Computed values

Crystal; Space group; Case; Theory; Remark; Result; observed
Mn3Al2Sn; P4/mmm, #123; -; r2SCAN meta-GGA; the magnetic order is undecided; net magnetic moment 0.00 μB/atom; -
CaCdGe2N4; I-4; -; r2SCAN+rVV10; -; volume 13.1 Å³/atom; -
K3PO4; Pnma, #62; -; r2SCAN meta-GGA; -; bulk modulus 42 GPa; -
Al2Si2O7; C2/c, #15; -; HSE06 hybrid DFT; -; theoretical band gap 7.17 eV; -
TiMnCo; Imma; temperature: 1600; PET-OMat, by classical dynamics; -; mean linear thermal expansion from 300 K to 1600 K in dynamics under a universal potential 12.1 10⁻⁶/K; -
Sc3Ag2Zn2; I4/mmm, #139; -; r2SCAN meta-GGA; -; "shear modulus 44 GPa; Young's modulus 113 GPa"; -
V3O7; P2_1/c, #14; -; r2SCAN+U; -; "shear modulus 38 GPa; Young's modulus 94 GPa"; -
HfSn3F12; P-1, #2; -; r2SCAN meta-GGA; -; "shear modulus 13 GPa; Young's modulus 29 GPa"; -
YAgF4; P3, #143; (2-1-11)-oriented surface; r2SCAN meta-GGA; -; surface energy 0.64 J/m2; -
Ti6In2Al2N3; R-3m, #166; -; r2SCAN meta-GGA; -; volume 14.3 Å³/atom; -
KB4O6; P-3, #147; -; r2SCAN meta-GGA; -; "density 2.26 g/cm³; cohesive energy 6.30 eV/atom"; -
MgSiO3; C2/m; -; DFT (PBEsol); -; "density 3.32 g/cm³; energy above competing phases 38 meV/atom"; MgSiO3 (enstatite, orthorhombic, Pbca): density 3.21 g/cm³
Gd2Zr2O7; Ama2, #40; -; r2SCAN meta-GGA; -; "shear modulus 88 GPa; Young's modulus 224 GPa"; Gd2Zr2O7 (Fd-3m): shear modulus 92 GPa (ultrasonic pulse-echo), Young's modulus 205 GPa (powder)
Sb2(PO4)2(P2O7); P-3, #147; -; r2SCAN+rVV10; -; net magnetic moment 0.00 μB/atom; -
InOF; Pmmn; Zn on In's site; r2SCAN+rVV10, against HSE06's band edges; -; "defect's acceptor level, above the valence-band top 1.42 eV; defect's deepest level, from the nearer band edge 1.42 eV"; -
Cu9O8(O2); P2_1/c, #14; -; r2SCAN+U+rVV10; -; "largest atomic moment 0.64 μB; magnetisation 0.00 T; lead of parallel spins over the best other order -43 meV per magnetic atom"; -
LiZn7Ni7AlO16; R3m, #160; -; r2SCAN+U; -; net magnetic moment 0.06 μB/atom; -
Hf3C2Bi2; R-3m, #166; -; r2SCAN+D4; -; net magnetic moment 0.00 μB/atom; -
IrCu2Zn; P21/m; no spin; r2SCAN meta-GGA; -; theoretical band gap 0.00 eV; -
HgCd2ZnO4; I-4, #82; neutral cadmium vacancy; r2SCAN meta-GGA; -; change of the net moment by a vacancy 0.00 μB; -
LiZnBeAlS4; Pc, #7; -; r2SCAN meta-GGA; -; formation energy -1.27 eV/atom; -
Cs3Rb3Sr4Nb2O12; C2/m, #12; -; r2SCAN+U ΔSCF, scaled to measurement; -; estimated energy of Ce³⁺'s lowest 4f-5d absorption 2.16 eV; -
AgS2; P-1; -; r2SCAN+rVV10; -; formation energy 0.04 eV/atom; -
KBa2Mg2Mn3As5; P4/nmm, #129; -; r2SCAN+rVV10; -; "shear modulus 26 GPa; Young's modulus 66 GPa"; -
Ta3Nb2O11ClF; Pmmn, #59; -; r2SCAN+D4; -; volume 14.4 Å³/atom; -
Hf26Co; I23, #197; -; r2SCAN meta-GGA; -; "density 13.22 g/cm³; energy above competing phases 82 meV/atom; states at Fermi level 0.82 per eV per atom"; -
La3Pd12ThS16; Fm-3; -; r2SCAN meta-GGA; -; "shear modulus 36 GPa; Young's modulus 98 GPa"; -
ZnSbTe; Pnma, #62; -; r2SCAN meta-GGA; -; formation energy -0.15 eV/atom; -
AgTaS3; Cmcm, #63; -; HSE06 with spin-orbit coupling; -; theoretical band gap 0.41 eV; -
MoTeSe; C2/m, #12; -; rev-vdW-DF2; -; volume 23.6 Å³/atom; -
ScRu2Al2; I4/mmm; (001) surface, sites: 2; the study of adsorption in the RPA (on RPBE's orbitals and structures); -; energy of CO on one atom less that at its best other site, in the RPA -0.49 eV; -
CoB; Cmcm; -; r2SCAN meta-GGA; -; bulk modulus 301 GPa; -